compound  space group  system  experiment  method  volume [Å³ per atom]
Li4IBr3  Pm-3m  -  -  PBEsol  21.4
Al₂GaP₂As  Cm  -  -  PBEsol  21.1
B1 hafnium(IV) carbide  -  -  -  PBE  12.6
MoZr  Pm3̄m  -  -  EAM (force field)  18.6
Hf₃CN₂  P3̄m1  -  -  PBEsol  11.7
Ag₂CuCo  Fm3̄m  -  -  PET-OMat-S (machine-learned potential)  14.7
cubic boron monoarsenide  F4̄3m  -3% biaxial strain in the (001) plane  unstrained BAs (F-43m): volume 13.63 Å³/atom (diffraction)  r²SCAN  13.1
ZnTe  F-43m  -  volume 28.22 Å³/atom (diffraction)  MS2  27.8
AlInSi  F4̄3m  -  -  PBEsol  21.6
TaVN2  P-6m2  -  -  PBE  9.8
A15 Mo3Si  Pm-3n  -  volume 14.64 Å³/atom (diffraction)  PET-OMat-S (machine-learned potential)  14.7
zinc-blende SiGe  F4̄3m  -  -  r²SCAN  21.4